Simulation summary

At the GGA-PBEsol level, CdMg$_{6}$O$_{7}$ [No. 139] shows a calculated band gap of 1.44 eV.
At the vdW-DF level, α-titanium (biaxially strained by +2.4% in the (10$\bar{1}$0) plane) shows a density of states within about 0.2 eV of the Fermi level of 1.276 states/eV per atom, a mean Fermi velocity of 2.506 10⁵ m/s, an energy relative to the unstrained cell of 11.33 meV/atom and a mean in-plane stress, positive in tension of 4.016 GPa.
According to r²SCAN, AgAu$_{2}$Zn [No. 123] (P = 6 GPa) (remark: doubtful: two programs disagree under PBEsol) has a lattice constant c of 7.171 Å.
At the PET-OMat-S (machine-learned potential) level, AlSiSrZn$_{2}$ [No. 44] shows a shear modulus (Hill average) of 41.94 GPa, a Young's modulus (Hill average) of 101.2 GPa, a Poisson's ratio (Hill average) of 0.206, a longitudinal speed of sound in a polycrystal of 5.000 km/s, a transverse speed of sound in a polycrystal of 3.041 km/s and an elastic Debye temperature of 368.3 K.
At the GGA-PBEsol level, Hg$_{6}$S$_{4}$SeTe [No. 156] shows a formation energy of -0.17 eV per atom.
At the HISS level, KAuSe2 [P4/mbm] shows a calculated band gap of 2.10 eV.
At the PBEsol+SOC level, CdCl$_{3}$Fr [No. 221] shows a mean electron effective mass of 0.23 electron masses.
At the HSE level, BaNi$_{2}$O$_{7}$Pb$_{2}$ [No. 139] (remark: not the ground state) shows a lowest optical phonon at the zone centre (negative if imaginary) of 63.67 cm⁻¹.
According to optB88-vdW, tantalum diselenide [No. 166] (biaxially strained by +2% in the (0001) plane) has a density of states within about 0.2 eV of the Fermi level of 0.651 states/eV per atom, a mean Fermi velocity of 4.218 10⁵ m/s, an energy relative to the unstrained cell of 8.525 meV/atom and a mean in-plane stress, positive in tension of 2.760 GPa.
According to MACE-MPA-0 (machine-learned potential), BCo$_{2}$GeY [No. 107] has a bulk modulus of 118 GPa.
At the HSE level, C$_{3}$GeSi$_{4}$ [No. 215] (P = 6 GPa) shows a calculated band gap of 0.00 eV.
According to GGA-PBEsol, Rb2Mg3SiAs4 [C222] has a mean electron effective mass of 0.20 electron masses.
According to PET-MAD-S 1.6 (machine-learned potential), AlN$_{3}$Sc$_{2}$ [No. 12] has a lowest optical phonon at the zone centre (negative if imaginary) of 109.0 cm⁻¹.
According to GGA-PBEsol, magnesium carbonate [No. 150] has a volume of 9.4 Å³ per atom. In the lab, MgCO3 (R-3c) shows a volume of 9.29 Å³/atom (diffraction).
At the HISS level, Pb5SSe2Te2 [R3m] shows a mean electron effective mass of 0.15 electron masses.
According to DFT-LDA, Al$_{3}$AsBi$_{4}$In$_{2}$ [No. 160] has a density of states within about 0.2 eV of the Fermi level of 0.063 states/eV per atom.